Simulation summary

When As3 In4 P1 (#25) is calculated with PBEsol, the average volume per atom is 27.5 A^3/atom.
We ran PBEsol on As1 Au1 La1 (#194) and found that its average volume per atom is 23.1 A^3/atom.
When Cu2 S3 Si1 (#36) is calculated with PET-OMAD-S (machine-learned potential), the average volume per atom is 17.0 A^3/atom.
We ran PET-MAD-S 1.6+D3(BJ) (machine-learned potential) on ScVO4 (P2/c) (-2.4% uniaxial strain along [010]) and found that its average volume per atom is 10.0 A^3/atom. Experimentally, unstrained ScVO4 (I41/amd) has a volume of 11.79 Å³/atom (296 K, diffraction).
When RuPt2 (Immm) is calculated with r²SCAN-L, the average volume per atom is 15.0 A^3/atom.
When CuAlTe2 (I-42d) (-2.4% biaxial strain in the (001) plane) is calculated with PBEsol, the average volume per atom is 26.3 A^3/atom.
When Al2 As3 In3 P2 (#160) (+0.5% biaxial strain in the (0001) plane) is calculated with r2SCAN, the average volume per atom is 25.3 A^3/atom.
We ran r²SCAN-L on Al5 Ga1 P6 (#115) (at 4 GPa) and found that its average volume per atom is 19.5 A^3/atom.
We ran HSEsol on ScInW2N6 (Pm) (-3% biaxial strain in the (100) plane) and found that its average volume per atom is 13.5 A^3/atom.
We ran HISS on Mg2CdZn2Se5 (I-4m2) and found that its average volume per atom is 25.2 A^3/atom.
We ran r2SCAN on C4 Sc1 Y5 (#12) and found that its average volume per atom is 20.4 A^3/atom.
We ran HSE06 on Ba1 Bi2 La1 Ni2 (#164) and found that its average volume per atom is 27.2 A^3/atom.
We ran LDA on In4Ga2As3Sb3 (P3m1) and found that its average volume per atom is 28.7 A^3/atom.
We ran SevenNet-0 (machine-learned potential) on Ti6MoWCo4 (I4/mmm) and found that its average volume per atom is 14.1 A^3/atom.
When As2 Ca1 Ge1 O8 (#12) is calculated with r2SCAN, the average volume per atom is 12.4 A^3/atom.
We ran r2SCAN on InGa4AsP4 (R3m) and found that its average volume per atom is 21.8 A^3/atom.
We ran optB86b-vdW on La1 Si1 Ti1 (#129) and found that its average volume per atom is 22.2 A^3/atom.
We ran SevenNet-l3i5 (machine-learned potential) on Ca2 Cu4 Se1 Te3 (#8) (at 6 GPa) and found that its average volume per atom is 21.1 A^3/atom.
We ran vdW-DF3-opt1 on Br2 Cl4 Pb1 Rb1 Sb1 (#5) and found that its average volume per atom is 34.9 A^3/atom.
When Bi1 Cd1 I1 O2 (#107) is calculated with PBEsol, the average volume per atom is 20.2 A^3/atom.
When Au3 Nb1 W2 (#123) is calculated with PBEsol, the average volume per atom is 16.3 A^3/atom.
When Mg1 Ni1 O2 (#141) (+2% biaxial strain in the (001) plane) is calculated with PBEsol (remark: not the ground state), the average volume per atom is 9.3 A^3/atom.
We ran GFN1-xTB (tight binding) on As1 Ga3 In1 N3 (#8) (+2% biaxial strain in the (010) plane) and found that its average volume per atom is 16.3 A^3/atom.
When Pb5 Pt6 Sn1 (#155) (-1.5% biaxial strain in the (0001) plane) is calculated with PET-MAD-S 1.6 (machine-learned potential), the average volume per atom is 21.7 A^3/atom.
We ran MACE-MPA-0 (machine-learned potential) on C2 Nb1 V1 (#187) and found that its average volume per atom is 12.2 A^3/atom.
When Hf3SSe2Te3 (P3m1) (-4.5% biaxial strain in the (0001) plane) is calculated with rVV10, the average volume per atom is 26.1 A^3/atom.
When O5 Sr2 W1 (#15) is calculated with r2SCAN, the average volume per atom is 14.6 A^3/atom.
When Ag2 As1 S3 (#44) (-1.5% biaxial strain in the (100) plane) is calculated with PBEsol, the average volume per atom is 21.1 A^3/atom.
When Cl6 Cs1 Hf1 Rb1 (#216) is calculated with SG4, the average volume per atom is 31.0 A^3/atom.
When Pd4CuIn3 (P4/mmm) is calculated with PET-MAD-S 1.6 (machine-learned potential), the average volume per atom is 16.4 A^3/atom.
When Ca2 N2 S1 (#15) is calculated with PBEsol+D3(BJ), the average volume per atom is 16.1 A^3/atom.
We ran HSE06 on Ca1 Ir1 O6 Rh1 (#149) (remark: doubtful) and found that its average volume per atom is 12.8 A^3/atom.